{"formula": "Tl2PtCl6", "sg": "Fm-3m", "case": "(111) surface, 11.2 Å film", "xc": "HSE06", "ionization energy [eV]": 7.63}
{"formula": "rhombohedral ScZr2Rh4Zn", "sg": "R-3m", "case": "(11-20) facet, 9.0 Å film", "xc": "HSE06", "calculated band gap [eV]": 0.00}
{"formula": "monoclinic BiIn2SbTe6", "sg": "Cm", "case": "Te_In^× (site 2 of 2), 30-atom cell, from the pure elements", "xc": "r²SCAN+D3(BJ)", "formation energy [eV]": 1.60}
{"formula": "triclinic Be4Sn4P4Bi3Sb", "sg": "P1", "xc": "PBEsol", "volume [Å³ per atom]": 23.9}
{"formula": "monoclinic CaPtAl4", "sg": "P2_1/m", "case": "Pb_Al (4-fold site), 1 in 16", "xc": "PET-OMat-S (machine-learned potential)", "substitution energy [eV]": 1.45}
{"formula": "Co2AlSi", "sg": "Fm-3m", "case": "(110) surface, 7.9 Å film", "xc": "HSE06", "remark": "doubtful", "work function [eV]": 4.57}
{"formula": "HfTa2Zr3GaBi2", "sg": "Amm2", "xc": "AM05", "formation energy [eV per atom]": -0.26}
{"formula": "Ti2CoGa3", "sg": "P63/mmc", "xc": "PBEsol", "transverse speed of sound in a polycrystal [km/s]": 3.673, "elastic Debye temperature [K]": 502.0}
{"formula": "hexagonal ordered LiBaP0.5Sb0.5", "sg": "P-6m2", "case": "(11-20) facet, 9.4 Å film", "xc": "PBEsol", "surface energy [J/m²]": 0.67}
{"formula": "Ca3LaAu4", "sg": "Im-3m", "case": "neutral La-on-Au antisite, 32-atom cell", "xc": "r²SCAN+SOC", "density of states within about 0.4 eV of the Fermi level [states/eV per atom]": 0.620}
{"formula": "davemaoite (CaSiO3)", "sg": "Pm-3m", "xc": "QSGW", "calculated widest gap near the Fermi level [eV]": 7.691, "calculated gap between filled and empty levels [eV]": 7.691}
{"formula": "monoclinic MoPt2", "sg": "C2/m", "xc": "PET-OMAD-S (machine-learned potential)", "volume [Å³ per atom]": 14.9, "expt.": "MoPt2 (Immm): volume = 15.06 Å³/atom (diffraction)"}
{"formula": "monoclinic Ca8Ga2Si", "sg": "C2/m", "case": "(110) facet, 9.9 Å film", "xc": "WC", "density of states within about 0.2 eV of the Fermi level [states/eV per atom]": 0.740}
{"formula": "tetragonal Nb2Co", "sg": "I4/mcm", "case": "(101) facet, 7.7 Å film", "xc": "PBEsol", "work function [eV]": 4.21}
{"formula": "rhombohedral Ag6TeO6", "sg": "R-3", "case": "(11-20) facet, 10.3 Å film", "xc": "SG4", "ionization energy [eV]": 4.94}
{"formula": "dittmarite-type KH2NiPO5", "case": "(100) facet, 11.0 Å film", "xc": "r2SCAN", "largest spin moment on one atom [μB]": 1.706}
{"formula": "tetragonal VW", "sg": "P4/nmm", "xc": "r²SCAN+SOC", "remark": "doubtful: it includes the strain energy of another functional's geometry", "formation energy [eV per atom]": -0.05}
{"formula": "rhombohedral Pd3NiGa4", "sg": "R3", "xc": "MS0", "formation energy [eV per atom]": -0.65}
{"formula": "tetragonal NbVCo2", "sg": "P4/mmm", "case": "(110) facet, 7.8 Å film", "xc": "N12", "remark": "doubtful: it includes the strain energy of another functional's geometry", "surface energy [J/m²]": 2.43}
{"formula": "hexagonal Hf2CoAl3", "sg": "P6_3/mmc", "case": "V_Hf^×, 36-atom cell, from the pure elements", "xc": "PBEsol", "formation energy [eV]": 2.68}
{"formula": "monoclinic MgSbSe2I", "sg": "C2/m", "case": "(100) facet, 13.2 Å film", "xc": "r2SCAN", "surface energy [J/m²]": 0.18}
{"formula": "tetragonal RhCo2Ni", "sg": "I4/mmm", "case": "(100) facet, 5.4 Å film", "xc": "PBEsol", "work function [eV]": 4.93}
{"formula": "tetragonal BaAlSiF", "sg": "P4/nmm", "case": "(100) facet, 12.6 Å film", "xc": "SCAN+rVV10", "remark": "doubtful: it includes the strain energy of another functional's geometry", "surface energy [J/m²]": 0.86}
{"formula": "hexagonal Cu5In", "sg": "P-62m", "case": "(10-10) facet, 15.9 Å film", "xc": "HISS", "work function [eV]": 4.29}